r2SCAN+rVV10 gives GaInLi2Te4 (I-4) a mean atomic volume of 31.1 Å^3/atom.
DFT-r2SCAN gives MoGd2LiO6 (C2/m) a mean atomic volume of 12.7 Å^3/atom.
DFT-r2SCAN predicts that LiSr2H4 (I4/mmm) has a mean atomic volume of 14.0 Å^3/atom.
r2SCAN+rVV10 gives cuprous ferrite (Pna21) a mean atomic volume of 11.4 Å^3/atom. Measurements on CuFeO2 (R-3m) find a volume of 11.41 Å³/atom (diffraction).
DFT-r2SCAN predicts that Ir6Os2HfSc (Amm2) has a mean atomic volume of 15.1 Å^3/atom.
DFT-r2SCAN gives Mg3InB (Pm-3m) a mean atomic volume of 19.7 Å^3/atom.
r2SCAN+rVV10 gives sinoite (disilicon dinitride oxide) a mean atomic volume of 11.8 Å^3/atom. Experiment gives it a volume of 11.76 Å³/atom (diffraction).
r2SCAN+rVV10 gives HgTi3B2F2 (P3m1) a mean atomic volume of 12.3 Å^3/atom.
DFT-r2SCAN gives CsSbP2O8 (P-3) a mean atomic volume of 15.7 Å^3/atom. Experimentally, it has a volume of 15.50 Å³/atom (293 K, diffraction).
r2SCAN+rVV10 gives Ba3Ca2Cl9 (I-4m2) a mean atomic volume of 31.0 Å^3/atom.
DFT-PBE gives Rh3Ru4Sc8 (Pm-3m) a mean atomic volume of 17.6 Å^3/atom.
r2SCAN+rVV10 gives Cs2AuCl4 (Cmmm) a mean atomic volume of 33.0 Å^3/atom.
r2SCAN+U predicts that CrLiF4 (P2/c) has a mean atomic volume of 10.4 Å^3/atom.
DFT-r2SCAN predicts that Co3Li5As4 (P-42m) has a mean atomic volume of 14.9 Å^3/atom.
DFT-PBE gives Cr3B2O8 (R-3m) a mean atomic volume of 8.4 Å^3/atom.
DFT-r2SCAN predicts that ThNi4Zn (F-43m) has a mean atomic volume of 14.1 Å^3/atom.